Task: estimate the PBE result for a (001)-oriented surface of Ti-W compound TiW2 (C2/m, No. 12) (9.0 Å thin film).
Answer: WF 3.3 eV

Q: What does PBE give for a (110)-oriented surface of cubic tantalum(IV) carbide (7.9 Å thin film)?
A: The WF is 4.0 eV.
When TaC (Fm-3m) is measured, the work function is 3.8 eV.

Task: estimate the r2SCAN+rVV10 result for the (010) surface of Nb4CN (P21/m) (6.2 Å film).
Answer: WF 3.5 eV

Q: What does PBEsol give for a (100)-oriented surface of Mn-Cu compound Mn2Cu3 (C2/m, No. 12) (11.0 Å thin film)?
A: The WF is 4.1 eV.

Task: estimate the r2SCAN result for a (100)-oriented surface of hafnium titanium nitride (Hf2TiN3) (C2/m, No. 12) (13.2 Å thin film).
Answer: WF 2.3 eV

Task: estimate the LDA result for a (110)-oriented surface of β-tin elemental silicon (I4_1/amd, No. 141) (6.8 Å thin film).
Answer: WF 5.1 eV
In experiments on Si (Fd-3m), the work function is 4.7 eV (single crystal, (110) face, clean reconstructed surface).

Task: estimate the vdW-DF-cx result for the (100) surface of Co2NiSi6 (Immm) (3.8 Å film).
Answer: WF 4.6 eV

Task: estimate the LDA result for a (11-20)-oriented surface of Au-Ag compound AuAg3 (R-3m, No. 166) (7.2 Å thin film).
Answer: WF 4.5 eV

Q: What does PBE+D3(BJ) give for a 2D sheet of Hf1 Se1 Te1 (P3m1, No. 156) (3L) (remark: doubtful)?
A: The WF is 4.8 eV.

Task: estimate the PBE result for a (10-10)-oriented surface of 1T-nickel ditelluride (16.6 Å thin film).
Answer: WF 4.8 eV
Experimentally, NiTe2 (P-3m1) has a work function of 4.5 eV (single crystal, (0001) face, 300 K, low-energy cutoff in two-photon photoemission).

Task: estimate the LDA result for a (100)-oriented surface of ordered NiGe0.5Si0.5 (Pmn2_1, No. 31) (6.7 Å thin film).
Answer: WF 4.7 eV

Q: What does PBEsol give for a (11-20)-oriented surface of Co-Zn compound CoZn (P-6m2, No. 187) (5.1 Å thin film)?
A: The WF is 4.4 eV.

Q: What does BLYP give for a (001)-oriented surface of titanium nickel germanide (TiNiGe) (Pnma, No. 62) (14.1 Å thin film)?
A: The WF is 3.6 eV.

Q: What does PBE give for a (110)-oriented surface of titanium tantalum oxide (TiTaO4) (I4_1md, No. 109) (7.1 Å thin film)?
A: The WF is 4.4 eV.

Q: What does r2SCAN give for a (10-10)-oriented slab of Au-Zn-Ga compound AuZnGa (thickness ≈ 12 Å, indices referred to the ordered cell, Hg substituted for the outermost Au)?
A: The WF is 4.5 eV.

Task: estimate the LDA result for the (110) surface of RuAl2 (I4/mmm) (17.8 Å film).
Answer: WF 4.4 eV

Task: estimate the PBEsol result for a 2D sheet of titanium tin selenide (TiSnSe4) (P2/m, No. 10) (2L).
Answer: WF 5.7 eV

Task: estimate the PBEsol result for the (100) surface of MoP2 (C2/m) (3.7 Å film).
Answer: WF 4.7 eV

Task: estimate the PBE result for a (010)-oriented surface of zirconium nickel silicide (ZrNiSi2) (Pmn2_1, No. 31) (17.2 Å thin film).
Answer: WF 3.3 eV

Task: estimate the r2SCAN result for the (0001) surface of hcp Ni (P63/mmc) (12.1 Å film) (remark: doubtful: the cells may be in different spin or electronic states, so their differences needn't come from the stated change).
Answer: WF 5.3 eV
When Ni (Fm-3m) is measured, the work function is 5.22 eV.

Task: estimate the PBEsol result for a (100)-oriented surface of lanthanum nickel germanide (LaNi2Ge2) (I4/mmm, No. 139) (4.2 Å thin film).
Answer: WF 3.9 eV

Task: estimate the r2SCAN+rVV10 result for a (100)-oriented surface of titanium molybdenum ruthenium nitride (TiMo2RuN2) (Imm2, No. 44) (4.2 Å thin film).
Answer: WF 3.9 eV

Q: What does LDA give for the (110) surface of TiRuNiAl (P4mm) (4.3 Å film)?
A: The WF is 4.8 eV.

Q: What does PBEsol give for a (010)-oriented slab of titanium platinum silicide (TiPtSi2) (~9 Å thick, indexed on the ordered crystal's axes)?
A: The WF is 4.8 eV.